DFT results

orthorhombic Ru6Ti5Sb (space group Immm), (001) facet, 13.0 Å film by HSE06 -> near-Fermi-level density of states (DOS, window half-width ≈ 0.2 eV) 0.432 states/eV per atom
geikielite (MgTiO3) (space group R-3), Cu substituting for Ti, 1 in 14 by r2SCAN0 (remark: doubtful: the run may have ended in a false, metastable or unconverged electronic or spin state) -> calculated largest energy gap near the Fermi level 2.588 eV, calculated HOMO-LUMO gap 0.000 eV, largest on-site spin moment 0.941 μ_B [lab value: undoped MgTiO3 (geikielite, R-3): band gap = 3.7 eV]
trigonal PtSnHfS6 (space group P312), two-dimensional structure, 2 layers by HSE06 -> calculated minimum direct band gap 2.527 eV
monoclinic TaVO4 (space group P2/c), neutral Ta_{i} defect, 24-atom cell by r2SCAN+D3(BJ)-ATM (remark: doubtful) -> net spin magnetisation per cell 7 μ_B, largest on-site spin moment 2.111 μ_B
orthorhombic Ni4TiHf2Si4 (space group Immm) by r2SCAN -> lattice parameter a 3.817 Å, unit-cell edge length b 6.264 Å, lattice constant c 12.47 Å
monoclinic TaCoBaO5 (space group C2/c) by PBEsol -> lowest zone-center optical phonon frequency (negative if imaginary) 44.49 cm^-1
Sn2SiTeSe2S (space group Cm) by PET-OMat-S (machine-learned potential) -> maximum phonon frequency at Γ (simulation cell) 436.9 cm^-1
hexagonal lanthanum fluoroselenide (space group P6_3/mmc) by r2SCAN -> lattice parameter a 4.219 Å, lattice constant c 8.239 Å, density 6.195 g/cm3, mean nearest-neighbour (NN) spacing 2.687 Å, minimum atomic pair distance r_min 2.436 Å [lab value: a = 4.217, c = 8.188 Å]
monoclinic RhClI2 (space group C2/m) by HSE06+D3 -> lattice parameter a 6.675 Å, unit-cell edge length b 11.10 Å, lattice constant c 6.867 Å, density 5.362 g/cm3, mean nearest-neighbour (NN) spacing 2.502 Å, ∠(a, c) of the conventional cell 107.3 deg
monoclinic Al2In3N3P2 (space group Cm), (010) facet, 5.4 Å film by PET-MAD-S 1.6 (machine-learned potential) -> surface formation energy 1.1 J/m2
Ga7PAs6 (space group R3m), neutral Ga vacancy (site 7 of 7), 42-atom cell, from the pure elements by r2SCAN (remark: doubtful) -> E_f 3.7 eV
rhombohedral Zn2CuAg (space group R-3m), (11-20) facet, 5.5 Å film by r2SCAN -> calculated band gap 0.0 eV
beta-lithium ferrophosphate, Ga_{Fe} defect, 1 in 4 by rMS-RPBEl -> calculated largest energy gap near the Fermi level 0.750 eV, calculated HOMO-LUMO gap 0.041 eV
trigonal elemental selenium, Mn_{Se} defect, 11.1% Mn by evGW0@r2SCAN (remark: doubtful) -> calculated largest energy gap near the Fermi level 0.664 eV, calculated HOMO-LUMO gap 0.664 eV [lab value: undoped Se (hexagonal, P3121): band gap = 1.74 eV (300 K, direct)]
chalcopyrite CuBSe2 (space group I-42d), Na substituting for Cu, 1 in 8 by LDA (remark: doubtful: it includes the strain energy of another functional's geometry) -> substitutional energy -0.9 eV
trigonal K2RbI3 (space group P-3m1), neutral V_{I} defect (next to 3 K and 3 Rb), 24-atom cell, from the pure elements by PBEsol -> E_f 3.7 eV